First-principles data

orthorhombic ordered Hf0.5Ti0.5Ge (010) (Amm2, no. 38), 3.8 Å slab; vdW-DF2; WF 4.0 eV
hexagonal BAs (P6_3/mmc, no. 194), isolated sheet, 4 layers thick; hybrid DFT (HSE06); E_vac − E_CBM 4.9 eV
monoclinic GeSi2N4 (010) (P2_1/m, no. 11), 5.9 Å slab; DFT (r2SCAN); E_vac − E_VBM 6.4 eV
cubic Mg (Fm-3m, no. 225); DFT (r2SCAN); V/N 23 Å³/atom; vs experiment: Mg (P63/mmc): volume = 23.24 Å³/atom (diffraction)
L10 NiFe (101) (P4/mmm, no. 123), 8.1 Å slab; DFT (PBEsol); total magnetic moment per atom 1.7 μB/atom
ordered Sc0.5In0.5N, (100)-cut slab, parent-cubic {110} orientation, thickness of about 10 Å, with replacement of the outermost scandium by aluminum; DFT (PBEsol); WF 5.1 eV
trigonal Nb2CN (11-20) (P3m1, no. 156), 6.6 Å slab; DFT (PBE); DOS near EF (about ±0.2 eV) 0.566 states/eV per atom
rhombohedral ScAlGa2O6 (R3, no. 146); DFT (PBEsol); V/N 10 Å³/atom
hexagonal ordered Si0.5Sn0.5 (11-20) (P6_3/mmc, no. 194), 7.6 Å slab; WC; theoretical VBM–CBM gap 0.0 eV
tetragonal ordered Sn0.5Ge0.5O (P4/nmm, no. 129), neutral oxygen self-interstitial (O(i)), 32-atom supercell; rev-vdW-DF2; displacement d_max of the most displaced host atom 0.312 angstrom
orthorhombic VGeSn (010) (Fdd2, no. 43), 6.7 Å slab; DFT (PBE) (remark: doubtful); total magnetic moment per atom 0.3 μB/atom
trigonal Sc2AlN3 (10-10) (P-3m1, no. 164), 5.3 Å slab; DFT (PBEsol); average nearest-neighbor distance 1.940 angstrom; vertical distance between the film's topmost and bottommost nuclei 4.681 angstrom; shortest interatomic distance 1.823 angstrom
trigonal MnFe5 (P-3m1, no. 164); AM05; E_form 0.0 eV per atom
cubic CsCl (Pm-3m, no. 221); PBE+D3(BJ); longitudinal sound velocity vl (polycrystalline) 2.793 km/s; transverse acoustic velocity vT in polycrystalline form 1.612 km/s; elastic Debye temperature θD 161.4 K; vs experiment: longitudinal speed of sound = 2.809 km/s (CsCl type, 298 K, Hill average from single-crystal constants, ultrasonic pulse), transverse speed of sound = 1.585 km/s (CsCl structure, polycrystal, derived from elastic constants and density, VRH average), Debye temperature = 159 K (CsCl structure, 298 K, from elastic constants, from room-temperature elastic constants)
tetragonal Fe2CoPd (110) (P4/mmm, no. 123), 7.8 Å slab; DFT (PBE); WF 4.6 eV
rhombohedral MnFePtNi (11-20) (R3m, no. 160), 5.3 Å slab; MACE-MPA-0 (machine-learned potential) (remark: not the ground state); surface energy 2.0 J/m^2
rhombohedral BAlP2 (11-20) (R3m, no. 160), 8.8 Å slab; revTPSS; E_vac − E_CBM 4.6 eV
orthorhombic Si2CGe (100) (Pmn2_1, no. 31), 10.1 Å slab; DFT (PBE); E_vac − E_VBM 5.0 eV
WC-type WN (11-20), 7.1 Å slab; DFT (PBEsol); theoretical VBM–CBM gap 0.0 eV
tetragonal Ni2TlS2 (101) (I4/mmm, no. 139), 7.1 Å slab; DFT (PBEsol); WF 4.9 eV
GeSb2S4 (R3m), neutral Ge-on-Sb antisite (site 1 of 2), 28-atom cell, from the pure elements; DFT (LDA) (remark: doubtful: it includes the strain energy of another functional's geometry); ΔEf 0.0 eV
alpha-cristobalite GaPO4 (110), 5.0 Å slab; DFT (PBE); E_vac − E_CBM 3.5 eV
trigonal Na3Sc3Ag6As4P2 (P321, no. 150); DFT (PBE); mass density 5.711 g/cm3; average nearest-neighbor distance 2.695 angstrom; a-axis length 6.903 angstrom; lattice parameter c 8.544 angstrom; mean bond length at the As site for 9-fold coordination 2.845 angstrom; mean bond length at the P site for 9-fold coordination 2.848 angstrom
Cd4Se3Te (Pmm2); PBE0; theoretical maximum bandgap in the neighbourhood of the Fermi energy 1.959 eV; theoretical ε(lowest unoccupied) − ε(highest occupied) 1.959 eV